Calculated properties

We ran r2SCAN+rVV10 on MgAgBi [Pnma] and found that its formation energy per atom is -0.1 eV/atom.
When the (101) surface of CsK2LiGe4 [Pnma] is calculated with r2SCAN (remark: may be polar), the γ_surf is 0.3 J m⁻².
When Mn3Ir5 [Cmmm] is calculated with r2SCAN, the largest atomic magnetic moment is 3.52 μB, the μ_0M is 0.22 T, the unsigned degree of spin polarisation at E_F is 49 % and the energy change from FM to the most stable non-FM ordering is -201 meV per magnetic atom.
When HfN [P63/mmc] (spin polarisation off) is calculated with r2SCAN, the calculated bandgap is 0.0 eV. In experiments on HfN (Fm-3m), the band gap is 0 eV (a metal, no gap).
When CrTh2N4 [I4/mmm] is calculated with PBEsol, the formation energy per atom is -1.4 eV/atom.
When a chalcopyrite ZnSnN2(112) slab is calculated with PBEsol, the γ_surf is 1.9 J m⁻².
When Ba2La2NbAs5 [Pnma] is calculated with r2SCAN, the average volume per atom is 31 Å3/atom.
When Cu3H2Si4CO14 [P-1] is calculated with r2SCAN+U+rVV10, the shear modulus μ is 31 GPa and the E-modulus is 79 GPa.
We ran r2SCAN on YbFeO3 [R3c] and found that its formation energy per atom is -2.5 eV/atom.
We ran r2SCAN on CuPd2F6 [C2/m] and found that its calculated density is 5.60 g/cm^3, its energy relative to competing phases is 114 meV/atom and its energy of cohesion is 3.37 eV/atom.
We ran r2SCAN+rVV10 on TlGaSe2 [I4/mcm] and found that its calculated density is 6.94 g/cm^3, its energy relative to competing phases is -81 meV/atom and its energy of cohesion is 3.37 eV/atom. As measured, it has a density of 6.72 g/cm³ (TlSe type, high-pressure form II, directly measured density).
When Ni2CuC2 [P4/mbm] is calculated with r2SCAN, the average volume per atom is 9 Å3/atom.